Calculated properties

formula & space group & case & method & remark & calculated band-gap energy [eV] & observed \\
\hline
CsCl-type TiNi & - & at 16 GPa & HSE03 & - & 0.0 & TiNi (austenite, Pm-3m) at ambient pressure: band gap 0 eV (metallic, no gap) \\
NiV$_{6}$P & P3 & - & HISS & - & 0.0 & - \\
Tl$_{2}$TeO$_{4}$ & I4/mmm & - & r2SCAN & - & 1.5 & - \\
HfSe$_{3}$ & Cmcm & -0.5% biaxial strain in the (010) plane & HSE06+D3 & - & 0.8 & unstrained HfSe3 (ZrSe3 type, P21/m): optical gap 1.02 eV (diffuse reflectance spectroscopy) \\
Mg$_{4}$CdSe$_{2}$Te$_{3}$ & C2/m & at 1.5 GPa & PBEsol & - & 0.3 & - \\
Ni$_{5}$Ir & C2/m & +1.6% uniaxial strain along [001] & r2SCAN & - & 0.0 & - \\
famatinite-type GaIn$_{3}$As$_{4}$ & I$\bar{4}$2m & -1.5% uniaxial strain along [001] & CAM-B3LYP & - & 2.6 & unstrained GaIn3As4 (alloy, F-43m): band gap 0.57 eV (13 K, photoluminescence) \\
Ga$_{2}$ZrHf & C2 & -4.5% biaxial strain in the (100) plane & PBEsol & - & 0.0 & - \\
V4GaPb & P4/mmm & - & WC & - & 0.0 & - \\
CHCl$_{3}$ & P6$_{3}$ & at 3 GPa & DD-r2SCANH & - & 8.4 & - \\
PbCa$_{2}$Cl$_{6}$ & P$\bar{3}$1c & - & DD-r2SCANH & - & 6.7 & - \\
TiCsI$_{3}$ & P6$_{3}$/mmc & -1% biaxial strain in the (10-10) plane & LDA & - & 0.0 & - \\
PuGa2 & P6/mmm & - & r2SCAN & - & 0.0 & - \\
WMoAs₂Br₂ & P3m1, no. 156 & +2% biaxial strain in the (0001) plane & GW (G0W0 from PBEsol) & - & 0.8 & - \\
ZrBi$_{2}$SnO$_{6}$ & R3 & +4.5% shear strain between [0001] and [1-100] & HLE17 & - & 2.5 & - \\
Zr$_{2}$La$_{2}$O$_{7}$ & C2/m & - & evGW0@r2SCAN & - & 6.0 & - \\
AlAg$_{6}$Co & P4/mmm & - & LDA (VWN) & - & 0.0 & - \\
V$_{2}$NiMnO$_{7}$ & C2 & - & PBE0 & not the ground state & 2.6 & - \\
MnGe$_{2}$O$_{5}$ & P$\bar{1}$ & - & SCAN & not the ground state & 1.2 & - \\
KCsTeF$_{6}$ & P312 & +1.2% shear strain between [0001] and [11-20] & BLYP & - & 4.2 & - \\
Re$_{2}$Nb$_{2}$S$_{5}$Te$_{3}$ & P3m1 & -1% biaxial strain in the (0001) plane & HSE06+D3(BJ) & - & 0.0 & - \\
IrB & Cmcm & - & r2SCAN & - & 0.0 & - \\
Ir$_{2}$Cd$_{2}$RbKCl$_{12}$ & C2 & - & BEEF-vdW & - & 2.2 & - \\
TiSe & Pnma & -1.6% uniaxial strain along [001] & TM & - & 0.0 & - \\
Cs2GeCl5Br & I4mm & - & r2SCAN+D3(BJ) & - & 2.4 & - \\
TlSnAgS$_{3}$ & Cmcm & -0.8% biaxial strain in the (001) plane & vdW-DF-cx & - & 0.4 & - \\
Cu$_{5}$AgP & P4/mmm & - & r2SCAN & - & 0.0 & - \\
BaKAs & F$\bar{4}$3m & - & CAM-B3LYP & - & 4.0 & - \\
LaRuC2 & Cmcm & - & PBEsol+DMFT & - & 0.0 & - \\
OF$_{2}$ & P4$_{2}$/mnm & - & r2SCAN+D3(BJ) & - & 1.3 & - \\
HgSiCl6 & R-3 & - & evGW0@r2SCAN & - & 3.5 & - \\
Co$_{2}$ZrEr & Fm$\bar{3}$m & -3% biaxial strain in the (110) plane & PBEsol+SOC & - & 0.0 & - \\